Cu2ZrP2 [P-3m1], uniaxial strain ε = +2.4% along [0001] by DFT (PBE) -> calculated band gap 0.0 eV
SnGeS4 [P-3m1], under +3.38% shear between [11-20] and [0001] by GW (G₀W₀@PBE) -> calculated band gap 1.2 eV
Cd4S2TeSe [P4mm] by DFT (LDA) -> calculated band gap 0.0 eV
MgMnSeTe [Pm] by DFT (PBEsol) (remark: doubtful: the gap is so narrow that the bands may be crossed or inverted) -> calculated band gap 0.0 eV
GaAl3O6 [R3] by HSE06@PBE -> calculated band gap 6.3 eV [experiment: GaAl3O6 (alloy, R-3c): band gap 7.88 eV (film, XPS energy-loss onset)]
ScGa5N6 [P3m1] by DFT (LDA) -> calculated band gap 2.3 eV
Mg3Cd2Zn3S8 [Cmm2] by DFT (PBEsol) -> calculated band gap 2.1 eV
WSeTe [P-6m2], (0001) in-plane biaxial strain of +1%, no out-of-plane cell relaxation by HSE06@PBE -> calculated band gap 0.9 eV
hafnon (HfSiO4), under +4.5% shear between [110] and [001] by HSE06@PBE -> calculated band gap 7.4 eV [experiment: unstrained HfSiO4 (amorphous): band gap 6.0 eV]
MgCd2BeTe4 [Cm] by PBE0@PBE -> calculated band gap 2.7 eV
ScTiN2 [P4/mmm] by DFT (LDA) -> calculated band gap 0.0 eV
Cd6Se5Te [R3], uniaxial strain ε = +1% along [0001] by DFT (LDA) -> calculated band gap 0.4 eV
ferruccite (NaBF4) by HSE06@PBE -> calculated band gap 10.1 eV
Al4Sb3As [Amm2], +0.8% biaxial strain in the (001) plane by hybrid DFT (HSE06) -> calculated band gap 0.9 eV
TiLuO3 [P3m1], at 5 gigapascals by DFT (r2SCAN) -> calculated band gap 0.0 eV
ZrGeTe4 [Cmc21], -3.6% uniaxial strain along [001], other dimensions held by PBE+D3(BJ) -> calculated band gap 0.2 eV [experiment: ZrGeTe4 (Cmc21): optical gap 0.5 eV (roughly, an indirect gap, at room temperature, from a Tauc plot, on bulk flakes)]